Simulation summary

DFT-PBEsol predicts that Y2In3BN6 (space group Cm) has a V/N of 14.3 Å³/atom. PET-OMAD-S (machine-learned potential) gives orthorhombic CN2NbTi2 (space group Amm2) (-0.5% biaxial strain in the (100) plane) a V/N of 9.9 Å³/atom. DFT-r2SCAN predicts that orthorhombic perovskite BaO3Ti has a V/N of 13.1 Å³/atom. Experimentally, it has a volume of 12.87 Å³/atom (diffraction). SevenNet-l3i5 (machine-learned potential) predicts that rhombohedral AlGaInO6Sc (space group R3) has a V/N of 10.9 Å³/atom.